Computed values

We ran r2SCAN on ZrCo6Ge6 (P6/mmm) (+1.6% biaxial strain in the (11-20) plane) and found that its DOS near E_F (about ±0.4 eV) is 0.598 states/eV per atom.
When Co1 In2 Ni1 (P4/mmm, No. 123) (-0.8% biaxial strain in the (001) plane) is calculated with PBEsol, the a is 3.084 Å, the unit-cell edge length c is 6.187 Å, the crystallographic density D_x is 9.799 g/cm³, the mean NN distance is 2.670 Å, the smallest first-neighbour distance of indium is 2.667 Å and the largest In–ligand distance in the first coordination shell is 2.680 Å.
When wurtzite CdO (+3% biaxial strain in the (11-20) plane) is calculated with PBE, the lowest zone-centre optic mode frequency (negative when imaginary) is 57.30 cm-1.
When hcp Ag (-1% uniaxial strain along [0001]) is calculated with PET-OMAD-S (machine-learned potential) (remark: without LO-TO splitting), the highest-frequency Γ mode without LO–TO splitting is 171 cm-1.
When Ge5 Si5 Sn2 (P1, No. 1) (+0.75% shear strain between [010] and [001]) is calculated with GFN1-xTB (tight binding), the strain energy is 0.108 meV/atom and the τ is 0.188 GPa.
We ran HSE06@PBE on a 2D form of Cd1 Cl2 and found that its electron affinity is 3.66 eV.
As measured, Mo (Im-3m) has a bulk modulus of 272 GPa. We ran PBEsol on Mo and found that its bulk modulus K is 281 GPa.
When calcite (CaCO₃) is calculated with vdW-DF-cx+U, the theoretical direct band gap is 5.132 eV.
When HfMo3N4 (Cmmm) is calculated with PBEsol, the DOS near E_F (about ±0.2 eV) is 0.676 states/eV per atom.
Experiment gives MgO (Fm-3m) a volume of 9.33 Å³/atom (diffraction). When B4 MgO is calculated with PBE+D3, the average volume per atom is 12.3 Å³ per atom.
When ordered Mg₀.₇₅Zn₀.₂₅Se (R3̄m, No. 166) is calculated with PET-OMat-S (machine-learned potential), the shear modulus (VRH average) is 30.17 GPa, the Young's modulus (Voigt–Reuss–Hill average) is 77.51 GPa, the elastic stiffness coefficient c11 is 105.4 GPa, the elastic stiffness coefficient c12 is 41.11 GPa, the elastic stiffness coefficient c13 is 33.22 GPa and the elastic stiffness coefficient c33 is 113.6 GPa.
When Al4TeSe2S (P3m1) is calculated with PET-MAD-S 1.6+D3(BJ) (machine-learned potential), the elastic stiffness coefficient c44 is 7.94 GPa.
When ordered In₀.₅Ga₀.₅As₀.₅Sb₀.₅ (P3m1, No. 156) (+4.5% shear strain between [0001] and [1-100]) is calculated with r2SCAN (remark: without LO-TO splitting), the highest-frequency Γ mode without LO–TO splitting is 238 cm-1.
We ran r2SCAN+rVV10 on ordered In₀.₂₅Ga₀.₇₅Se₀.₇₅S₀.₂₅ (P3m1, No. 156) (+4.5% uniaxial strain along [1-100], other dimensions held) and found that its theoretical E_gap is 0.74 eV.
When ordered In₀.₅Ga₀.₅S (R3m, No. 160) is calculated with PET-OMat-S+D3(BJ) (machine-learned potential), the shear modulus (VRH average) is 18.55 GPa, the Young's modulus (Voigt–Reuss–Hill average) is 46.42 GPa, the elastic stiffness coefficient c11 is 87.00 GPa, the elastic stiffness coefficient c12 is 23.60 GPa, the elastic stiffness coefficient c13 is 10.42 GPa and the elastic stiffness coefficient c33 is 40.79 GPa.
We ran PBEsol on B1 Ga7 N8 (Pm, No. 6) and found that its aggregate compressional wave velocity V_P is 7.775 km/s, its isotropic aggregate V_S is 4.466 km/s and its θ_D from elastic constants is 673.5 K.